Q: What does DFT-PBEsol give for a (001) slab of CrB-type ScSi (9.1 Å thick film)?
A: The surface energy is 1.60 J/m2.

Task: estimate the PET-OMat-S (machine-learned potential) result for the (010) surface of PtNiSi2 (Pmc21) (17.4 Å film).
Answer: surface energy 1.83 J/m2

Q: What does HSE06@PBE give for a neutral P antisite on the As site (PAs) in ordered InP0.5As0.5 (P-4m2) (supercell size: 32 atoms)?
A: The calculated widest gap near the Fermi level is 0.779 eV and the calculated gap between filled and empty levels is 0.779 eV.

Q: What does MS2 give for a (110) slab of zinc-blende AlN (9.3 Å thick film) (remark: doubtful: it includes the strain energy of another functional's geometry)?
A: The surface energy is 2.51 J/m2.

Task: estimate the PBE0 result for a two-dimensional structure of tolbachite (CuCl2) (2-layer slab).
Answer: electron affinity 5.17 eV

Q: What does DFT-PBE give for a two-dimensional structure of Sb2Se2Te?
A: The ionization potential is 5.53 eV.

Task: estimate the rev-vdW-DF2 result for a two-dimensional structure of BN (Fmm2) (2-layer slab).
Answer: cleavage energy 0.37 J/m2

Q: What does DFT-PBEsol give for a (010) slab of HfMoAs4 (Cm) (10.1 Å thick film)?
A: The work function is 4.49 eV.

Task: estimate the PBE0@PBE result for a (001) slab of Al2Ge2O7 (C2/c) (4.6 Å thick film).
Answer: electron affinity 2.51 eV

Q: What does DFT-PBE give for a (110) surface slab of MgO (around 10 Å in thickness)?
A: The lattice constant a is 3.003 Å, the lattice constant b is 4.247 Å, the mean distance to the nearest neighbour is 2.065 Å and the height between the outermost atoms is 8.922 Å.

Q: What does DFT-PBEsol give for a (001) slab of beta-FeP4 (13.7 Å thick film) (remark: doubtful)?
A: The work function is 5.13 eV.

Task: estimate the DFT (r2SCAN) result for GaB5As6 (Cm).
Answer: calculated widest gap near the Fermi level 0.754 eV and calculated gap between filled and empty levels 0.754 eV

Q: What does DFT-PBE give for the neutral Al vacancy (VAl) (site 2 of 3) in ZrAl3 (C2/m) (supercell size: 32 atoms)?
A: The density of states within about 0.4 eV of the Fermi level is 0.324 states/eV per atom.

Q: What does revPBE give for a (110) slab of NaH (Fm-3m) (8.5 Å thick film)?
A: The calculated smallest direct gap is 3.587 eV.

Task: estimate the PBE+U+D3(BJ)-ATM result for Hf2SnSiO8 (I-4m2).
Answer: electron effective mass 0.55 m_e

Q: What does PBE+D4 give for neutral interstitial O (O_i) in In2Ga4P3Sb3 (Pmm2) (24-atom host supercell, chemical potentials taken from the elemental phases) (remark: doubtful: it includes the strain energy of another functional's geometry)?
A: The formation energy is -1.62 eV.

Task: estimate the DFT-PBE result for a neutral Pt-on-Te antisite in PtTe (R-3m) (28-atom cell, Pt-rich) (remark: doubtful: it includes the strain energy of another functional's geometry).
Answer: formation energy 1.09 eV

Q: What does LAK give for Ti3GeO8 (Immm)?
A: The calculated band gap is 1.99 eV.

Task: estimate the DFT-PBEsol result for Ba7Ga4As9 (Pmmn).
Answer: density of states within about 0.4 eV of the Fermi level 0.086 states/eV per atom

Q: What does PBE+rVV10L give for WS3 (P4/ncc)?
A: The calculated band gap is 0.77 eV.

Q: What does PET-OMat-S (machine-learned potential) give for AgCuAs2S2 (Pmn21)?
A: The shear modulus (Hill average) is 17.57 GPa and the Young's modulus (Hill average) is 47.73 GPa.

Task: estimate the PBE+D3(BJ) result for Sn4Se3S5 (Cm).
Answer: volume 23.6 Å³/atom

Q: What does PET-OMAD-S (machine-learned potential) give for the (100) surface of Li2Au5 (C2/m) (14.0 Å film)?
A: The surface energy is 0.88 J/m2.

Task: estimate the DFT-PBE result for a Ga atom occupying a C lattice site (GaC) in Cs2PdC2 (P-3m1) (1 of 12 replaced).
Answer: calculated widest gap near the Fermi level 0.911 eV

Task: estimate the RPBE result for the (100) surface of IrPdGe (P4/nmm) (7.7 Å film).
Answer: calculated band gap 0.00 eV

Task: estimate the EAM (force field) result for Co3Pd4 (C2/m).
Answer: shear modulus (Hill average) 54.86 GPa and Young's modulus (Hill average) 150.4 GPa

Task: estimate the DFT-PBEsol result for the (100) surface of IrPtGeSi (Pmn21) (10.8 Å film).
Answer: density of states within about 0.2 eV of the Fermi level 0.377 states/eV per atom

Q: What does DFT (LDA) give for a Bi atom occupying a Mn lattice site (BiMn) in MnS (I-4m2) (1 of 16 replaced) (remark: doubtful: it includes the strain energy of another functional's geometry)?
A: The substitution energy is 1.40 eV.

Task: estimate the RPBE result for SrCdSbF (P4/nmm).
Answer: calculated band gap 0.87 eV

Q: What does rigid-ion Morse (force field) give for CoNiZrTiO6 (R3)?
A: The elastic Debye temperature is 537.2 K.

Q: What does PBE+D3(BJ) give for a two-dimensional structure of Hf4Se4Te3S (P3m1) (2-layer slab)?
A: The calculated band gap is 0.00 eV.

Q: What does DFT (LDA) give for YNi5 (P6/mmm)?
A: The formation energy is -0.34 eV/atom.
Measurements on YNi5 (P6/mmm) find a formation enthalpy of -204.6 kJ/mol (298 K, experimental value quoted from Pasturel et al.).